TiFeSn (F-43m): calculated and measured properties

Volume: calculated: DFT-PBE 18.34 Å³/atom; DFT-r2SCAN 18.75 Å³/atom; PET-OMat-S (machine-learned potential) 18.1 Å³/atom | lab: 21.14 Å³/atom (diffraction)
Lattice constant a: calculated: DFT-PBE 6.037 Å | lab: 6.33 Å (diffraction)